Calculated properties

Crystal  Symmetry  System  Theory  Result  experiment
rhombohedral AlZnPSe  R3m, #160  -  r2SCAN meta-GGA  theoretical band gap 2.49 eV  -
rhombohedral InCdSbTe  R3m, #160  -  r2SCAN+rVV10  electron effective mass 0.05 m_e  -
fayalite (Fe2SiO4)  -  u: 10.0, double counting: following, bands: pbesol, kelvin: 600  PBEsol+DMFT at 600 K with U = 10 eV, paramagnetic  paramagnet's gap by DMFT 4.0 eV; paramagnet's largest lasting local moment along one axis by DMFT 3.90 μB; largest instantaneous local moment along one axis by DMFT 3.92 μB  -
orthorhombic CdSr2As2  Cmc2_1, #36  (130) slab  r2SCAN+rVV10  ionization potential 3.46 eV  -
half-Heusler NiMnSb  -  -  r2SCAN meta-GGA  largest atomic moment 3.88 μB; magnetisation 0.93 T; size of the spin polarisation at Fermi level 56 %; lead of parallel spins over the best other order 162 meV per magnetic atom  ordered moment = 3.85 μB (half-Heusler, for Mn, spin moment only, XMCD sum rules), saturation magnetisation = 0.842 T (C1_b half-Heusler)
monoclinic Zn3Te2S  Cc, #9  -  G0W0@r2SCAN (with r2SCAN's spin-orbit coupling added)  theoretical least direct gap by G0W0 with spin-orbit coupling 2.43 eV; theoretical excess of the least direct gap over the band gap by G0W0 with spin-orbit coupling 0.00 eV  -
monoclinic TiHf5C6  C2/m, #12  -  r2SCAN meta-GGA  formation energy -1.04 eV/atom  -
K2NaSb  Cmcm  -  r2SCAN+rVV10  shear modulus 9 GPa; Young's modulus 22 GPa  -
rhombohedral Al2MgS4  R-3m, #166  -  r2SCAN+rVV10  density 2.39 g/cm³; energy above competing phases 38 meV/atom; cohesive energy 4.46 eV/atom  -
wolframite-type WFeO4  -  -  r2SCAN+U+rVV10  formation energy -2.05 eV/atom  formation enthalpy = -274.1 kcal/mol (298 K)
zinc-blende CoO  F-43m, #216  -  r2SCAN meta-GGA  volume 11.4 Å³/atom  CoO (Fm-3m): volume = 9.71 Å³/atom (diffraction)
FeSi-type OsSi  P213  (110) surface  r2SCAN meta-GGA  work function 5.34 eV  -
monoclinic Mn4Sm3SrO12  Pm, #6  -  r2SCAN meta-GGA  density 6.94 g/cm³; energy above competing phases -9 meV/atom; states at Fermi level 0.10 per eV per atom  -
TeBrCl  P21/c  -  r2SCAN+rVV10  density 4.42 g/cm³; energy above competing phases 141 meV/atom; cohesive energy 2.13 eV/atom  -
trigonal Mg2BaSb2  P-3m1, #164  -  an optimally tuned hybrid (PBE-based, with a spin-orbit correction)  theoretical excess of the least direct gap over the band gap, by the optimally tuned hybrid 0.76 eV  -
Ra8Y4CuW3O24  I4/mmm  -  r2SCAN+U+rVV10  bulk modulus 136 GPa  -